Calculated properties

According to DFT (PBE), HfNbCN [R3m, no. 160] has a unit-cell edge length a of 3.190 angstrom and a c-axis lattice parameter of 15.74 angstrom.
According to DFT (PBEsol), indium substituting for calcium in MgCaO2 [R-3m, no. 166] (1 in 7) has a unit-cell edge length a of 3.188 angstrom, a c-axis lattice parameter of 15.73 angstrom, a mean dopant–neighbour distance over the 6 closest atoms of 2.379 angstrom and a ΔV/V (per-atom volumes) of 0.964 %.
At the DFT (PBE) level, Ta2Mo3 [Fmmm, no. 69] shows a unit-cell edge length a of 3.200 angstrom, a b of 4.623 angstrom, a c-axis lattice parameter of 22.58 angstrom, a mass density of 12.92 g/cm^3, an average nearest-neighbour interatomic distance of 2.728 angstrom and a minimum interatomic distance of 2.696 angstrom.
At the DFT-LDA level, LaAlGe [I41md, no. 109] shows a unit-cell edge length a of 4.275 angstrom, a c-axis lattice parameter of 14.61 angstrom, a mass density of 5.934 g/cm^3, an average nearest-neighbour interatomic distance of 2.702 angstrom and a minimum interatomic distance of 2.435 angstrom. Experimentally, LaAlGe (I41md) has a = 4.336, c = 14.828 Å (diffraction).
According to DFT-LDA, potassium substituting for barium in Ba2CaIrO6 [Fm-3m, no. 225] (1 in 6) has a unit-cell edge length a of 8.242 angstrom, a mean dopant–neighbour distance over the 12 closest atoms of 2.950 angstrom and a ΔV/V (per-atom volumes) of -0.449 %.
At the DFT (PBEsol) level, WGeSi [Ibam, no. 72] shows a unit-cell edge length a of 8.007 angstrom, a b of 9.231 angstrom, a c-axis lattice parameter of 4.602 angstrom, a mass density of 11.11 g/cm^3, an average nearest-neighbour interatomic distance of 2.615 angstrom and a minimum interatomic distance of 2.614 angstrom.
According to DFT (PBE), Co2GeSi [P21, no. 4] has a unit-cell edge length a of 4.528 angstrom, a b of 4.530 angstrom, a c-axis lattice parameter of 4.544 angstrom, a mass density of 7.787 g/cm^3, an average nearest-neighbour interatomic distance of 2.339 angstrom and a β (conventional cell) of 90.62 deg.
At the DFT-LDA level, Ti2HfCN2 [P-3m1, no. 164] shows a unit-cell edge length a of 3.067 angstrom, a c-axis lattice parameter of 7.411 angstrom, a mass density of 8.643 g/cm^3, an average nearest-neighbour interatomic distance of 2.149 angstrom and a minimum interatomic distance of 2.120 angstrom.
According to DFT (PBE), ZrTiN2 [P4/mmm, no. 123] has a unit-cell edge length a of 3.150 angstrom, a c-axis lattice parameter of 4.437 angstrom, a mass density of 6.302 g/cm^3, an average nearest-neighbour interatomic distance of 2.218 angstrom and a minimum interatomic distance of 2.218 angstrom.
At the DFT (PBEsol) level, Ga5BAs6 [P3m1, no. 156] shows a unit-cell edge length a of 3.927 angstrom and a c-axis lattice parameter of 19.30 angstrom.
At the DFT (PBE) level, TiIrO4 [Cmmm] shows a unit-cell edge length a of 6.480 angstrom, a b of 6.529 angstrom and a c-axis lattice parameter of 3.086 angstrom.
According to DFT (PBEsol), Hf2MoWO10 [Cm, no. 8] has a unit-cell edge length a of 7.803 angstrom, a b of 7.543 angstrom and a c-axis lattice parameter of 7.073 angstrom.
At the DFT (PBEsol) level, W2GeSi3 [Cmmm, no. 65] shows a unit-cell edge length a of 6.462 angstrom, a b of 15.81 angstrom and a c-axis lattice parameter of 3.228 angstrom.
At the r2SCAN meta-GGA level, S substituting for Te (site 3 of 3) in a sheet of Sb4Se3Te3 (1 in 6) shows a unit-cell edge length a of 4.130 angstrom, a b of 7.169 angstrom, a thickness d from the bottommost to the topmost atom of 7.250 angstrom, a mean dopant–neighbour distance over the 3 closest atoms of 2.684 angstrom and a per-atom area change ΔA/A0 of -1.410 %.
At the DFT (PBEsol) level, cadmium substituting for indium in CuAu-ordered AlInAs2 [P-4m2, no. 115] (under +2.4% of biaxial strain in the (001) plane (on the ordered crystal's own axes), 12.5% Cd) shows a unit-cell edge length a of 4.258 angstrom, a c-axis lattice parameter of 5.706 angstrom, a mean dopant–neighbour distance over the 4 closest atoms of 2.614 angstrom and a ΔV/V (per-atom volumes) of 0.033 %.
According to PBE+D3(BJ), antimony substituting for tin in ZrSnSe3Te [P3m1, no. 156] (1 in 4) has a unit-cell edge length a of 3.830 angstrom, a c-axis lattice parameter of 12.37 angstrom, a mean dopant–neighbour distance over the 6 closest atoms of 2.780 angstrom and a ΔV/V (per-atom volumes) of 0.466 %.
At the DFT (PBEsol) level, Ti2CN [R-3m] shows a unit-cell edge length a of 3.003 angstrom, a c-axis lattice parameter of 14.75 angstrom, a mass density of 5.266 g/cm^3, an average nearest-neighbour interatomic distance of 2.123 angstrom and a minimum interatomic distance of 2.121 angstrom.
According to DFT (PBEsol), Sr substituting for K in Rb2KFeF6 [Fm-3m] (1 in 4) has a unit-cell edge length a of 8.830 angstrom, a mean dopant–neighbour distance over the 6 closest atoms of 2.373 angstrom and a ΔV/V (per-atom volumes) of -0.754 %.
According to DFT (PBE), carbon substituting for arsenic in InAlPAs [P3m1, no. 156] (1 in 9) has a unit-cell edge length a of 4.053 angstrom, a c-axis lattice parameter of 6.745 angstrom, a mean dopant–neighbour distance over the 4 closest atoms of 2.155 angstrom and a ΔV/V (per-atom volumes) of -3.323 %.
According to DFT (PBE), palladium substituting for platinum in L10 PtZn (12.5% Pd) has a unit-cell edge length a of 2.883 angstrom, a c-axis lattice parameter of 3.509 angstrom, a mean dopant–neighbour distance over the 12 closest atoms of 2.752 angstrom and a ΔV/V (per-atom volumes) of -0.238 %.
At the r2SCAN meta-GGA level, As substituting for C in ScAlCO [R-3m] (1 in 8) shows a unit-cell edge length a of 3.339 angstrom, a c-axis lattice parameter of 30.06 angstrom, a mean dopant–neighbour distance over the 3 closest atoms of 2.299 angstrom and a ΔV/V (per-atom volumes) of 3.826 %.
At the DFT (PBEsol) level, silicon substituting for antimony in Ge2BiSbTe5 [Cm, no. 8] (1 in 4) shows a unit-cell edge length a of 13.33 angstrom, a b of 6.016 angstrom, a c-axis lattice parameter of 9.451 angstrom, a mean dopant–neighbour distance over the 6 closest atoms of 2.879 angstrom and a ΔV/V (per-atom volumes) of -1.505 %.
At the DFT (PBEsol) level, lead substituting for silver in AgInS2 [Fdd2, no. 43] (under -1% of biaxial strain in the (110) plane, 1 in 8) shows a unit-cell edge length a of 8.122 angstrom, a b of 8.516 angstrom, a c-axis lattice parameter of 11.23 angstrom, a mean dopant–neighbour distance over the 4 closest atoms of 2.796 angstrom and a ΔV/V (per-atom volumes) of 2.683 %.
According to DFT (PBEsol), SnGe7C4 [Cm, no. 8] has a unit-cell edge length a of 13.38 angstrom, a b of 3.476 angstrom, a c-axis lattice parameter of 8.572 angstrom and a β (conventional cell) of 106.1 deg.
At the DFT (PBE) level, C54 TiSi2 [Fddd, no. 70] shows a unit-cell edge length a of 4.808 angstrom, a b of 8.271 angstrom, a c-axis lattice parameter of 8.578 angstrom, a mass density of 4.051 g/cm^3, an average nearest-neighbour interatomic distance of 2.545 angstrom and a minimum interatomic distance of 2.537 angstrom. In the lab, it shows a = 4.8, b = 8.27, c = 8.55 Å (quoted from Rosenkranz and Frommeyer, on the paper's own axes) and a density of 4.07 g/cm³.
According to DFT (PBEsol), bismuth substituting for germanium (site 5 of 6) in SiGe [P3m1, no. 156] (1 in 18) has a unit-cell edge length a of 3.957 angstrom, a c-axis lattice parameter of 19.34 angstrom, a mean dopant–neighbour distance over the 4 closest atoms of 2.673 angstrom and a ΔV/V (per-atom volumes) of 1.939 %.
At the r2SCAN meta-GGA level, HfTi3N2 [Amm2, no. 38] shows a unit-cell edge length a of 3.088 angstrom, a b of 7.008 angstrom, a c-axis lattice parameter of 7.252 angstrom, a mass density of 7.410 g/cm^3, an average nearest-neighbour interatomic distance of 2.104 angstrom and a minimum interatomic distance of 2.083 angstrom.
According to r2SCAN meta-GGA, substitutional phosphorus in Si (6.25% P) has a unit-cell edge length a of 5.419 angstrom, a mean dopant–neighbour distance over the 4 closest atoms of 2.362 angstrom and a ΔV/V (per-atom volumes) of -1.392 %.
According to DFT (PBEsol), TiNbSi4 [F222, no. 22] has a unit-cell edge length a of 4.786 angstrom, a b of 8.250 angstrom and a c-axis lattice parameter of 8.568 angstrom.
According to DFT (PBEsol), Li2Fe2PAs [P4mm] has a unit-cell edge length a of 3.693 angstrom and a c-axis lattice parameter of 5.945 angstrom.
According to DFT (PBE), L12 AuCu3 [Pm-3m] has a unit-cell edge length a of 3.782 angstrom. As measured, it has a = 3.76 Å (Cu3Au type (L1_2)).
At the PBE+D3(BJ) level, selenium substituting for sulfur (next to 3 Re) in SnReS4 [P-6m2, no. 187] (1 in 16) shows a unit-cell edge length a of 3.423 angstrom, a c-axis lattice parameter of 11.70 angstrom, a mean dopant–neighbour distance over the 3 closest atoms of 2.578 angstrom and a ΔV/V (per-atom volumes) of 0.813 %.